compound & space group & functional & cell volume per atom [Å^3/atom] & experiment \\
\hline
WCa$_3$O$_6$ & P2$_1$/c, no. 14 & rVV10 & 13.1 & volume = 12.91 Å³/atom (diffraction) \\
fluorite-type LuH$_2$ & Fm$\bar{3}$m, no. 225 & DFT-r2SCAN & 10.4 & volume = 10.62 Å³/atom (diffraction) \\
SrLiBO$_3$ & P2$_1$/c, no. 14 & optB86b-vdW & 11.7 & volume = 11.64 Å³/atom (diffraction) \\
CsCl-type AuCs & Pm$\bar{3}$m, no. 221 & r²SCAN+rVV10 & 36.8 & volume = 38.60 Å³/atom (293 K, diffraction) \\
EuIn2As2 & P63/mmc & r²SCAN+D4 & 27.5 & volume = 27.42 Å³/atom (90 K, diffraction) \\
C14 Mn$_2$Sc & - & vdW-DF3-opt2 & 13.6 & - \\
Ni2TiAl & Fm-3m & rev-vdW-DF2 & 12.6 & - \\
K$_2$Si$_2$O$_5$ & Cc, no. 9 & DFT-PBEsol & 15.4 & volume = 15.15 Å³/atom (150 K, diffraction) \\
chalcopyrite SnZnAs$_2$ & I$\bar{4}$2d, no. 122 & RPBE & 27.1 & volume = 25.04 Å³/atom (diffraction) \\
AlTa$_2$C MAX phase & P6$_3$/mmc, no. 194 & DFT-r2SCAN & 14.3 & - \\
B2 IrSc & - & HSE06+D3 & 15.7 & volume = 16.48 Å³/atom (diffraction) \\
Sr3Ga3TaSi2O14 & P321 & revPBE+D3 & 13.4 & volume = 13.15 Å³/atom (diffraction) \\